{"formula": "AuNi4In", "sg": "P-6m2", "xc": "PBEsol", "volume [Å³ per atom]": 13.1}
{"formula": "SrLaCu2Sn12", "sg": "I4/mmm", "xc": "PBEsol", "volume [Å³ per atom]": 27.0}
{"formula": "AgCd2AlS4", "sg": "I-42m", "xc": "HSE06", "volume [Å³ per atom]": 23.4}
{"formula": "RbNaAuBr4", "sg": "Pmmm", "xc": "MACE-MPA-0 (machine-learned potential)", "volume [Å³ per atom]": 36.0}
{"formula": "C26H12Br4FeO2S12", "sg": "C2/c", "case": "-2% (001) biaxial strain", "xc": "rVV10", "volume [Å³ per atom]": 14.7, "measured": "unstrained C26H12Br4FeO2S12 (C2/c): volume = 15.47 Å³/atom (296 K, diffraction)"}
{"formula": "C3H3N7O3", "sg": "P-1", "case": "+0.8% biaxial strain in the (100) plane", "xc": "r²SCAN+D3(BJ)", "volume [Å³ per atom]": 10.8, "measured": "unstrained C3H3N7O3 (P-1): volume = 10.86 Å³/atom (150 K, diffraction)"}
{"formula": "Rb2CdZnF6", "sg": "Fm-3m", "xc": "PET-MAD-S 1.6 (machine-learned potential)", "volume [Å³ per atom]": 15.4}
{"formula": "PbMg2Se2Te", "sg": "P3m1", "xc": "PET-OMAD-S (machine-learned potential)", "volume [Å³ per atom]": 24.6}
{"formula": "K2SnF6", "sg": "Fm-3m", "xc": "PET-MAD-S 1.6 (machine-learned potential)", "volume [Å³ per atom]": 16.5}
{"formula": "Cu4SnGeTe6", "sg": "Cm", "case": "+0.5% strain applied along the [010] axis", "xc": "PBEsol", "volume [Å³ per atom]": 27.2}
{"formula": "Ti2Co3Al2", "sg": "R3m", "xc": "PBEsol", "volume [Å³ per atom]": 13.0}
{"formula": "CoNiV2As4", "sg": "P-3m1", "xc": "r²SCAN", "volume [Å³ per atom]": 14.5}
{"formula": "W2TiS5Te", "sg": "Cm", "case": "-0.5% (001) biaxial strain", "xc": "rev-vdW-DF2", "volume [Å³ per atom]": 19.7}
{"formula": "ordered W0.75Mo0.25O3", "sg": "Pmmm", "xc": "r²SCAN", "volume [Å³ per atom]": 13.8}
{"formula": "C14H8AuSb6O2", "sg": "P-1", "case": "under 3 GPa", "xc": "r²SCAN+D3(BJ)", "volume [Å³ per atom]": 12.9}
{"formula": "Ta4Co3", "sg": "P6/mmm", "xc": "WC", "volume [Å³ per atom]": 14.2}
{"formula": "FeNbF6", "sg": "Fm-3m", "case": "alternating spin-up and spin-down (311) planes", "xc": "PBEsol", "volume [Å³ per atom]": 16.0, "measured": "FeNbF6 (R-3): volume = 14.92 Å³/atom (diffraction)"}
{"formula": "CsErO2", "sg": "R-3m", "xc": "PBEsol", "volume [Å³ per atom]": 17.7}
{"formula": "InNbP2O8", "sg": "C2/m", "xc": "r²SCAN", "volume [Å³ per atom]": 15.6}
{"formula": "SrPS4", "sg": "P-1", "xc": "PBEsol", "volume [Å³ per atom]": 24.4}
{"formula": "BaAg2SiSe2Te2", "sg": "Fmm2", "xc": "HSE06", "volume [Å³ per atom]": 29.4}
{"formula": "Pb4SnS3Se2", "sg": "I4/mmm", "case": "+2.4% (110) biaxial strain", "xc": "MACE-MPA-0 (machine-learned potential)", "volume [Å³ per atom]": 29.2}
{"formula": "Pb2In2O5", "sg": "Immm", "xc": "SevenNet-l3i5 (machine-learned potential)", "volume [Å³ per atom]": 25.1}
{"formula": "MnPd", "sg": "P4/mmm", "xc": "rVV10", "remark": "not the ground state; doubtful: it relaxed to a cell whose proportions differ from the given one's by over 8%", "volume [Å³ per atom]": 15.4, "measured": "volume = 14.84 Å³/atom (diffraction)"}
{"formula": "InGaAl8As4P6", "sg": "Pm", "xc": "WC", "volume [Å³ per atom]": 21.9}
{"formula": "ZrNbSe3Te", "sg": "Pm", "case": "-1.5% (001) biaxial strain", "xc": "r²SCAN+rVV10", "volume [Å³ per atom]": 24.3}
{"formula": "CdHgZn3Se5", "sg": "R3m", "xc": "MACE-MPA-0 (machine-learned potential)", "volume [Å³ per atom]": 26.3}
{"formula": "Cu4Zn2SnGeSe8", "sg": "C2", "case": "under 1 GPa", "xc": "r²SCAN", "volume [Å³ per atom]": 22.1}
{"formula": "UAuCu4", "sg": "F-43m", "case": "+1.6% strain applied along the [001] axis", "xc": "MACE-MPA-0 (machine-learned potential)", "remark": "not the ground state", "volume [Å³ per atom]": 15.3}
{"formula": "Mg2AgAlTe4", "sg": "I-42m", "case": "-1.5% (100) biaxial strain", "xc": "r²SCAN+rVV10", "volume [Å³ per atom]": 31.5}
{"formula": "TiW2Al2", "sg": "P4/mbm", "xc": "r²SCAN+SOC", "volume [Å³ per atom]": 15.4}
{"formula": "Ru6PtNi2", "sg": "P-3m1", "case": "under 6 GPa", "xc": "HISS", "volume [Å³ per atom]": 12.6}